{"compound": "AlB2-type YB₂", "space_group": "P6/mmm", "method": "PBEsol", "N(E) within ~0.2 eV of E_F [states/eV per atom]": 0.330, "average v_F [10⁵ m/s]": 6.010, "unscreened plasma energy averaged over polarisation directions [eV]": 5.277, "intraband plasma energy for polarisation parallel to the basal plane [eV]": 5.515, "unscreened plasma frequency along c [eV]": 4.766, "bulk resistivity × MFP, directional mean [10⁻¹⁶ Ω m²]": 11.20}
{"compound": "rock-salt LiCl", "space_group": "Fm-3m", "method": "r²SCAN", "atomic volume [Å³/atom]": 16.5, "experimental value": "volume = 17.00 Å³/atom (diffraction)"}
{"compound": "tetragonal LaC2", "space_group": "I4/mmm", "system": "+2.4% biaxial strain in the (001) plane, other dimensions held", "method": "LDA", "N(E) within ~0.2 eV of E_F [states/eV per atom]": 0.343, "average v_F [10⁵ m/s]": 7.261, "energy relative to the unstrained structure [meV atom⁻¹]": 11.66, "mean biaxial stress (tension positive) [GPa]": 5.308}
{"compound": "bcc Ba", "system": "at 4.5 GPa", "method": "LDA", "average v_F [10⁵ m/s]": 5.331, "unscreened plasma energy averaged over polarisation directions [eV]": 4.769, "bulk resistivity × MFP, directional mean [10⁻¹⁶ Ω m²]": 13.69}